First-principles data

1. ordered Hf0.5Zr0.5Cl4 (P2): HSE calculated electronic band gap 4.89 eV
2. MnHg2In4Pb2 (C2/m): r²SCAN formation energy from the elements 0.04 eV atom⁻¹
3. Pb12Bi2Se15 (R-3m): r2SCAN+rVV10 ρ 8.09 g cm⁻³, energy relative to the most stable decomposition products 3 meV/atom, crystal binding energy relative to isolated atoms 3.48 eV atom⁻¹
4. BiSbO2S (Cmc21): r²SCAN calculated electronic band gap 1.05 eV
5. ZnIn2S4 (P2/m): HSE calculated smallest direct band-gap energy E_g,dir 2.77 eV, ρ 4.15 g cm⁻³, energy relative to the most stable decomposition products -6 meV/atom [lab value: ZnIn2S4 (hexagonal, P63mc): band gap = 2.5 eV (powder, 300 K, UV-Vis diffuse reflectance); ZnIn2S4 (layered hexagonal): density = 4.38 g/cm³]
6. AgPbZrVO6 (R3m): r²SCAN formation energy from the elements -2.21 eV atom⁻¹
7. WO3 (P63/m), (20-21)-oriented surface: r2SCAN+U surface energy per unit area 0.29 J/m2
8. Pt2BeGa2 (P-3m1): GGA-PBEsol G 50 GPa, Young modulus 136 GPa
9. sulvanite-type Cu3VTe4 (P-43m): HSE calculated electronic band gap 1.15 eV
10. ZrCr2 (I41/amd), (310)-oriented surface: r²SCAN workfunction 3.71 eV
11. KDyF4 (P4/mmm): r²SCAN G 39 GPa, Young modulus 99 GPa
12. TiW (Fd-3m): GGA-PBEsol formation energy from the elements -0.03 eV atom⁻¹
13. Ag6Mg3Ge4O12 (C2/m): r2SCAN, for the best-conducting or the mean polarisation photon energy for an interband contribution of 1 to the imaginary permittivity (light polarized along the best-conducting direction or polarization-averaged) 3.48 eV, lowest plasmon energy (best-conducting or mean polarization) 2.11 eV
14. NaCaTiTaO6 (P21): r²SCAN magnetic moment per atom 0.00 μB per atom
15. HfRuIr2Ga2 (P-3m1): r2SCAN+rVV10 magnetic moment per atom 0.00 μB per atom
16. InTaBr3 (R-3): r²SCAN V/N 29.8 Å³/atom
17. ordered W0.5Mo0.5Tc (Fm-3m): r²SCAN magnetic moment per atom 0.00 μB per atom
18. V2TcFe (Fm-3m): r²SCAN largest atomic magnetic moment 2.43 μ_B, saturation magnetic polarisation J_s 0.21 T, magnitude of the spin polarisation P at the Fermi energy 39 %, energy advantage of parallel spin alignment over the best alternative arrangement 22 meV per magnetic atom
19. La3Pd4 (R-3): r²SCAN V/N 23.5 Å³/atom
20. RbKBaYSe3I (P21/m): HSE calculated electronic band gap 2.87 eV
21. AgAlSe2 (P212121): r2SCAN+rVV10 G 15 GPa, Young modulus 42 GPa
22. KBiTi2O6 (I4mm): HSE calculated electronic band gap 4.07 eV [lab value: K0.5Bi0.5TiO3 (alloy, P4mm): optical gap = 3.01 eV (ceramic, direct-gap Tauc plot, UV-visible Tauc plot)]
23. MgTaVPt3Ge3 (Cm): r²SCAN G 61 GPa, Young modulus 162 GPa
24. Sr3PbTe4 (Pm-3m), (100)-oriented surface: r2SCAN+rVV10 surface energy per unit area 0.40 J/m2